NbO$_3$Sr (P4/mbm) | MACE-MPA-0 (machine-learned potential) | volume per atom 13 Å^3/atom [measured: NbO3Sr (Pnma): volume = 13.07 Å³/atom (diffraction)]
AuI (P4$_2$/ncm), +4.5% biaxial strain parallel to (001) | LDA | volume per atom 31 Å^3/atom [measured: unstrained AuI (P42/ncm): volume = 32.48 Å³/atom (diffraction)]